Simulation summary

triclinic WTiZrSnS8 (space group P-1) / HSE06 / formation enthalpy: -0.96 eV per atom
CsYCdCl6 (space group P312) / vdW-DF3-opt2 / calculated energy band gap: 3.94 eV
Ba2Ag (space group I4/mcm) / HSE06 / formation enthalpy: -0.14 eV per atom
wurtzite BeO (space group P63mc), +2% biaxial strain in the (10-10) plane / DD-RSH-CAM / calculated direct band gap: 11.48 eV [measured: unstrained BeO (wurtzite, P63mc): band gap 10.6 eV]
rhombohedral ordered AlP0.25As0.75 (space group R3m) / PET-OMAD-S (machine-learned potential) (remark: without LO-TO splitting) / highest phonon wavenumber at q = 0 (without LO–TO splitting): 430 cm^-1
YMoN3 (space group Ama2), +1.5% biaxial strain in the (010) plane / MN15 / calculated energy band gap: 3.73 eV
hexagonal Nb4Au3 (space group P6/mmm) / HISS / volume: 17.6 A^3/atom
tetragonal Bi3S3O2 (space group I4/mmm), +3% [100] uniaxial strain / rMS-RPBEl (remark: doubtful: the gap is so narrow that the bands may be crossed or inverted) / calculated energy band gap: 0.13 eV
orthorhombic In2Al2NP3 (space group Amm2), biaxially strained by -4.5% in the (001) plane / r2SCAN (remark: without LO-TO splitting) / highest phonon wavenumber at q = 0 (without LO–TO splitting): 606 cm^-1
tetragonal Sr2PdLiN (space group P4/mmm) / PBEsol / elastic stiffness constant C33: 88.57 GPa / elastic stiffness constant C44: 21.42 GPa / Hill-averaged Poisson ratio: 0.247 / polycrystalline longitudinal sound velocity: 4.376 km s⁻¹ / shear sound speed (polycrystalline): 2.538 km s⁻¹ / Debye characteristic temperature from elastic data: 304.7 K
tetragonal Zr3AgZn2 (space group P4/mmm), biaxially strained by +1.6% in the (001) plane / LDA / electronic DOS in a window of about ±0.2 eV centered on the Fermi energy: 0.764 states/eV per atom
tetragonal ordered Hg0.2Zn0.8Te (space group I-4m2) / r2SCAN (remark: without LO-TO splitting) / highest phonon wavenumber at q = 0 (without LO–TO splitting): 194 cm^-1
Y2ZrAl6 (space group P6/mmm) / LDA / calculated energy band gap: 0.00 eV
FeSi-type ReSi / RPA@r²SCAN / formation enthalpy: -0.25 eV per atom [measured: formation enthalpy -10.2 kcal/mol (cubic)]
monoclinic CsKPdICl3 (space group Pm) / HSE06 / calculated energy band gap: 2.41 eV
SrLuCo4Ge4 (space group Cmmm) / PET-OMat-S (machine-learned potential) / formation enthalpy: -0.47 eV per atom
monoclinic CaPbCdO2I2 (space group Cm) / MS-B86bl (remark: doubtful) / electron effective mass: 0.71 m0
tetragonal ScZrRuCu (space group P4mm) / MACE-MPA-0 (machine-learned potential) / elastic stiffness constant C44: 43.95 GPa / Hill-averaged Poisson ratio: 0.317 / polycrystalline longitudinal sound velocity: 4.981 km s⁻¹ / shear sound speed (polycrystalline): 2.576 km s⁻¹ / Debye characteristic temperature from elastic data: 332.0 K
Ca4PCl5 (space group C2/m), -1% uniaxial strain along [100] / MACE-MPA-0 (machine-learned potential) / E_strained − E_unstrained: 0.515 meV per atom / uniaxial stress (tension positive): -0.581 GPa
ThCdNAs (space group R-3m), +1.5% uniaxial strain along [11-20] / SevenNet-0+D3(BJ) (machine-learned potential) / E_strained − E_unstrained: 1.131 meV per atom / uniaxial stress (tension positive): 1.182 GPa
rhombohedral Ba3Lu4O9 (space group R3) / r2SCAN / volume: 16.1 A^3/atom [measured: volume 16.24 Å³/atom (diffraction)]
cubic RuRhCdSn (space group F-43m) / HSE06 / volume: 16.1 A^3/atom
hexagonal Y3PtAl3Sn2 (space group P-62m) / MS-B86bl / electronic DOS in a window of about ±0.2 eV centered on the Fermi energy: 0.494 states/eV per atom
MgRhCuIn (space group Pmmm) / MACE-MPA-0 (machine-learned potential) / formation enthalpy: -0.31 eV per atom
MgWSe4 (space group P2/c) / HSE06 / electronic DOS in a window of about ±0.4 eV centered on the Fermi energy: 0.116 states/eV per atom
tetragonal ordered HgSn0.5Si0.5As2 (space group I-4), biaxially strained by +2% in the (001) plane / PET-MAD-S 1.6 (machine-learned potential) / lowest zone-center optical phonon frequency (negative if imaginary): 34.66 cm^-1
rhombohedral GaAl2B2N5 (space group R3m), biaxially strained by -1.5% in the (0001) plane / r²SCANh / calculated energy band gap: 3.59 eV
CaBeSe2 (space group Cm) / PBEsol / polycrystalline shear modulus in the Voigt-Reuss-Hill approximation: 16.68 GPa / VRH-averaged elastic modulus E: 44.65 GPa / Hill-averaged Poisson ratio: 0.339 / polycrystalline longitudinal sound velocity: 4.231 km s⁻¹ / shear sound speed (polycrystalline): 2.091 km s⁻¹
hexagonal CaAuGe (space group P-6m2), in the BaAuGe lattice / HSE06 (remark: without LO-TO splitting) / highest phonon wavenumber at q = 0 (without LO–TO splitting): 162 cm^-1
monoclinic CaIn2O4 (space group P21/m) / MACE-MPA-0 (machine-learned potential) / volume: 14.8 A^3/atom
cubic ordered Ba0.5Ca0.5Zn0.5Cd0.5 (space group F-43m) / PET-OMat-S (machine-learned potential) / polycrystalline shear modulus in the Voigt-Reuss-Hill approximation: 14.43 GPa / VRH-averaged elastic modulus E: 35.92 GPa / elastic stiffness constant C11: 41.54 GPa / elastic stiffness constant C12: 14.44 GPa / elastic stiffness constant C44: 15.04 GPa / Hill-averaged Poisson ratio: 0.245
triclinic BiP3O4F4 (space group P1) / DD-PBE0+SOC / calculated energy band gap: 4.88 eV